Calculated properties

With r2SCAN, we obtain for hexagonal YNiPt in P6₃/mmc, hexagonal (remark: the magnetic order is undecided) a maximum local magnetic moment of 0.53 μ_B, a magnetisation μ0M of 0.00 T, an abs((N_↑ − N_↓)/(N_↑ + N_↓)) at EF of 0.00 % and a lowest energy among non-FM spin configurations, referenced to FM of -4 meV per magnetic atom.
Calculations on trigonal Sr₃WCr₂MnCu₂ in P3̄m1, trigonal with r2SCAN yield a maximum local magnetic moment of 3.20 μ_B, a magnetisation μ0M of 0.00 T and an abs((N_↑ − N_↓)/(N_↑ + N_↓)) at EF of 0.00 %.
With r2SCAN+rVV10, we obtain for monoclinic FeCoRhSbAs₄ in Pc, monoclinic a maximum local magnetic moment of 2.42 μ_B, a magnetisation μ0M of 0.00 T, an abs((N_↑ − N_↓)/(N_↑ + N_↓)) at EF of 0.00 % and a lowest energy among non-FM spin configurations, referenced to FM of -39 meV per magnetic atom.
With r2SCAN+U+rVV10, we obtain for rhombohedral VF₃ in R3̄c, rhombohedral (remark: the magnetic order is undecided) a maximum local magnetic moment of 1.55 μ_B, a magnetisation μ0M of 0.49 T and a lowest energy among non-FM spin configurations, referenced to FM of 0.2 meV per magnetic atom.
Calculations on Mn3Au in P4/mmm with r2SCAN (remark: the magnetic order is undecided) yield a maximum local magnetic moment of 4.04 μ_B, a magnetisation μ0M of 0.28 T, an abs((N_↑ − N_↓)/(N_↑ + N_↓)) at EF of 37 % and a lowest energy among non-FM spin configurations, referenced to FM of -293 meV per magnetic atom.
With r2SCAN, we obtain for Y4Co18NiOs in Imm2 a maximum local magnetic moment of 1.95 μ_B, a magnetisation μ0M of 1.07 T, an abs((N_↑ − N_↓)/(N_↑ + N_↓)) at EF of 66 % and a lowest energy among non-FM spin configurations, referenced to FM of 50 meV per magnetic atom.
With r2SCAN+rVV10, we obtain for Ga3CrTe6 in P-1 a maximum local magnetic moment of 3.26 μ_B, a magnetisation μ0M of 0.00 T and a lowest energy among non-FM spin configurations, referenced to FM of -9 meV per magnetic atom.
With r2SCAN, we obtain for tetragonal Fe₆Al₉Ge in P4mm, tetragonal a maximum local magnetic moment of 1.24 μ_B, a magnetisation μ0M of 0.00 T and an abs((N_↑ − N_↓)/(N_↑ + N_↓)) at EF of 1 %.
With r2SCAN, we obtain for rhombohedral Sm₂Nb₂O₇ in R3m, rhombohedral (remark: 4f moments left out; the magnetic order is undecided) a maximum local magnetic moment of 0.30 μ_B and a magnetisation μ0M of 0.00 T.
With r2SCAN+rVV10, we obtain for orthorhombic LaCo₂As₃ in Cmcm, orthorhombic (remark: the magnetic order is undecided) a maximum local magnetic moment of 0.97 μ_B, a magnetisation μ0M of 0.19 T, an abs((N_↑ − N_↓)/(N_↑ + N_↓)) at EF of 34 % and a lowest energy among non-FM spin configurations, referenced to FM of 0.0 meV per magnetic atom.
Calculations on BaV3NS4 in Pmmn with HSE06 yield a maximum local magnetic moment of 1.60 μ_B, a magnetisation μ0M of 0.00 T and a lowest energy among non-FM spin configurations, referenced to FM of -31 meV per magnetic atom.
Calculations on tetragonal FeWO₄Cl in P4/nmm, tetragonal with r2SCAN+U+rVV10 yield a maximum local magnetic moment of 3.94 μ_B, a magnetisation μ0M of 0.00 T and a lowest energy among non-FM spin configurations, referenced to FM of -32 meV per magnetic atom.
Calculations on NaMn6N9 in P-62m with r2SCAN yield a maximum local magnetic moment of 1.43 μ_B, a magnetisation μ0M of 0.00 T, an abs((N_↑ − N_↓)/(N_↑ + N_↓)) at EF of 0.00 % and a lowest energy among non-FM spin configurations, referenced to FM of -104 meV per magnetic atom.
With r2SCAN, we obtain for NiAs-type CrTe a maximum local magnetic moment of 3.86 μ_B, a magnetisation μ0M of 0.98 T, an abs((N_↑ − N_↓)/(N_↑ + N_↓)) at EF of 100 % and a lowest energy among non-FM spin configurations, referenced to FM of 89.2 meV per magnetic atom. Experiment gives CrTe (P63/mmc) an ordered moment of 2.45 μB (NiAs type, for Cr) and a saturation magnetisation of 0.31 T (NiAs type, 293 K).
With r2SCAN+rVV10, we obtain for trigonal HoMnPS in P3m1, trigonal (remark: 4f moments left out) a maximum local magnetic moment of 3.94 μ_B, a magnetisation μ0M of 0.00 T and a lowest energy among non-FM spin configurations, referenced to FM of -184 meV per magnetic atom.
Calculations on orthorhombic MnScTiO₅ in Pnma, orthorhombic with r2SCAN+U yield a maximum local magnetic moment of 3.30 μ_B, a magnetisation μ0M of 0.00 T and a lowest energy among non-FM spin configurations, referenced to FM of -22 meV per magnetic atom.
With PBEsol, we obtain for LiCa4Ni3N4 in Pccm (remark: the magnetic order is undecided) a maximum local magnetic moment of 0.21 μ_B, a magnetisation μ0M of 0.00 T, an abs((N_↑ − N_↓)/(N_↑ + N_↓)) at EF of 0.00 % and a lowest energy among non-FM spin configurations, referenced to FM of -1 meV per magnetic atom.
With r2SCAN, we obtain for orthorhombic CoPd₅Si₃ in Amm2, orthorhombic (remark: the magnetic order is undecided) a maximum local magnetic moment of 1.62 μ_B, a magnetisation μ0M of 0.00 T, an abs((N_↑ − N_↓)/(N_↑ + N_↓)) at EF of 0.00 % and a lowest energy among non-FM spin configurations, referenced to FM of -3.5 meV per magnetic atom.
Calculations on trigonal Ge₃MoO₆ in P312, trigonal with r2SCAN+U yield a maximum local magnetic moment of 1.67 μ_B, a magnetisation μ0M of 0.00 T and a lowest energy among non-FM spin configurations, referenced to FM of -418 meV per magnetic atom.
With r2SCAN+U, we obtain for trigonal Ni₂WO₆ in P3̄, trigonal a maximum local magnetic moment of 1.71 μ_B, a magnetisation μ0M of 0.11 T and a lowest energy among non-FM spin configurations, referenced to FM of -9 meV per magnetic atom.
Calculations on Ce3EuErN5 in P21/m with r2SCAN (remark: 4f moments left out; the magnetic order is undecided) yield a maximum local magnetic moment of 6.47 μ_B, a magnetisation μ0M of 0.62 T, an abs((N_↑ − N_↓)/(N_↑ + N_↓)) at EF of 80 % and a lowest energy among non-FM spin configurations, referenced to FM of 1 meV per magnetic atom.
Calculations on monoclinic NiFe₂B₂N₂Se₂S in Pc, monoclinic with r2SCAN (remark: the magnetic order is undecided) yield a maximum local magnetic moment of 2.90 μ_B, a magnetisation μ0M of 0.00 T, an abs((N_↑ − N_↓)/(N_↑ + N_↓)) at EF of 0.00 % and a lowest energy among non-FM spin configurations, referenced to FM of -113 meV per magnetic atom.
With r2SCAN, we obtain for tetragonal Fe₂AlB₂ in P4/mbm, tetragonal a maximum local magnetic moment of 1.56 μ_B, a magnetisation μ0M of 0.79 T, an abs((N_↑ − N_↓)/(N_↑ + N_↓)) at EF of 85 % and a lowest energy among non-FM spin configurations, referenced to FM of 20 meV per magnetic atom. In the lab, Fe2AlB2 (Cmmm) shows an ordered moment of 1.22 μB (for Fe, 5 K, SQUID saturation magnetization per Fe atom). In the lab, FeAl0.5B (alloy, Cmmm) shows a saturation moment per atom of 0.476 μB (2 K, SQUID saturation magnetization).
Calculations on monoclinic HfTi₃O₅ in P2₁/c, monoclinic with r2SCAN+U (remark: the magnetic order is undecided) yield a maximum local magnetic moment of 0.71 μ_B, a magnetisation μ0M of 0.00 T and an abs((N_↑ − N_↓)/(N_↑ + N_↓)) at EF of 4 %.